DFT results

KAlMo2O8 (P-3m1) (at 3 GPa) was studied in HSE06@PBE, where its calculated minimum direct band gap equals 5.749 eV.

Within DFT (PBE), YScInN3 (P3m1) (+2.4% shear strain between [11-20] and [0001]) is found to have an E(ε) − E(0) of 1.858 meV/atom and a stress in shear of 1.881 GPa.

B2 MgAg (#221) was studied in r2SCAN meta-GGA, where its density of states within about 0.2 eV of the Fermi energy equals 0.269 states/eV per atom and its average Fermi velocity equals 13.27 10⁵ m/s.

ScAlBN<sub>3</sub> (#156) was studied in r2SCAN meta-GGA, where its heat of formation equals -1.08 eV/atom.

Within SevenNet-0 (machine-learned potential), PbSiGe<sub>2</sub> (#160) (remark: doubtful: it relaxed to a cell whose proportions differ from the given one's by over 8%) is found to have an elastic stiffness constant C<sub>44</sub> of 8.27 GPa.

Within PW91, a 2D sheet of GeSe<sub>2</sub> (remark: without LO-TO splitting) is found to have a highest optical phonon frequency at Γ of 286 cm⁻¹.

Within r2SCAN meta-GGA, RbLaSn<sub>2</sub>O<sub>6</sub> (#121) (remark: doubtful: it includes the strain energy of another functional's geometry) is found to have a heat of formation of -2.33 eV/atom.

Within rigid-ion Morse (force field), ZrGeSi<sub>2</sub>O<sub>8</sub> (#35) (remark: without LO-TO splitting) is found to have a highest optical phonon frequency at Γ of 1025 cm⁻¹.

Within PET-OMAD-S (machine-learned potential), LiZnH<sub>2</sub> (#123) is found to have an elastic stiffness constant C<sub>44</sub> of 31.25 GPa, a Voigt-Reuss-Hill Poisson ratio ν<sub>VRH</sub> of 0.291, a longitudinal sound speed in the polycrystalline material of 4.859 km/s, a v<sub>t</sub> (polycrystal) of 2.636 km/s and an elastic-constant Debye temperature T<sub>D</sub> of 421.6 K.

La2YAl3O9 (Cmmm) (at 3 GPa) was studied in PET-OMat-S (machine-learned potential), where its average volume per atom equals 10.6 Å^3/atom.

Within r2SCAN meta-GGA, InAl<sub>3</sub>C<sub>3</sub> (#187) (uniaxial strain ∥ [0001]: +0.5%) is found to have a density of states within about 0.2 eV of the Fermi energy of 0.218 states/eV per atom.

Within rigid-ion Morse (force field), ZnAl2O4 spinel (Fd-3m) (+2.4% biaxial strain in the (001) plane, other dimensions held) is found to have an E(ε) − E(0) of 15.25 meV/atom and an average in-plane normal stress (+ tensile, − compressive) of 10.29 GPa.

Within PBEsol0, Sr2CaTi2O7 (I4mm) is found to have a calculated minimum direct band gap of 4.329 eV.

FeNiBP (Pm) (at 6 GPa) was studied in revPBE, where its density of states within about 0.2 eV of the Fermi energy equals 0.539 states/eV per atom.

CoGe2 (Cmce) (+1% biaxial strain in the (001) plane) was studied in r2SCAN meta-GGA, where its density of states within about 0.4 eV of the Fermi energy equals 0.383 states/eV per atom, its E(ε) − E(0) equals 2.430 meV/atom and its average in-plane normal stress (+ tensile, − compressive) equals 2.814 GPa.

AlB2-type ZrB<sub>2</sub> (#191) was studied in DFT (PBE), where its ρλ along the c-axis equals 25.13 10⁻¹⁶ Ω m².

B2 WMo (#221) was studied in r2SCAN meta-GGA, where its elastic stiffness constant C<sub>44</sub> equals 128.2 GPa, its Voigt-Reuss-Hill Poisson ratio ν<sub>VRH</sub> equals 0.294, its longitudinal sound speed in the polycrystalline material equals 5.802 km/s, its v<sub>t</sub> (polycrystal) equals 3.135 km/s and its elastic-constant Debye temperature T<sub>D</sub> equals 416.0 K.

A sheet of NbReS4 (+2.4% biaxial strain in its plane) was studied in r2SCAN meta-GGA, where its average electron effective mass equals 1.29 m_0.

Cd<sub>2</sub>AsCl (#166) was studied in MACE-MPA-0 (machine-learned potential), where its heat of formation equals -0.40 eV/atom.

In the lab, CoSi2 (Fm-3m) shows a Debye temperature of 520 K (calorimetric, low-temperature specific heat). Within PET-OMat-S (machine-learned potential), fluorite-type CoSi2 (Fm-3m) is found to have a longitudinal sound speed in the polycrystalline material of 7.554 km/s, a v<sub>t</sub> (polycrystal) of 3.997 km/s and an elastic-constant Debye temperature T<sub>D</sub> of 568.5 K.

In experiments on unstrained SiC (P63mc), the volume is 10.34 Å³/atom (diffraction). 2H-SiC (biaxial ε<sub>∥</sub> = +0.75%, (0001) plane) was studied in EDIP (force field), where its average volume per atom equals 10.5 Å^3/atom.

H<sub>2</sub>CdSnO<sub>4</sub> (#10) (with the lattice vectors of H<sub>2</sub>CdGeO<sub>4</sub>) was studied in DFT-LDA, where its calculated band-gap energy equals 1.79 eV.

InAlSb<sub>2</sub> (#156) was studied in PET-OMAD-S (machine-learned potential), where its heat of formation equals -0.08 eV/atom.

Within r2SCAN meta-GGA, Sr2TiSnO6 (P4/mmm) (remark: doubtful: it includes the strain energy of another functional's geometry) is found to have a heat of formation of -2.99 eV/atom.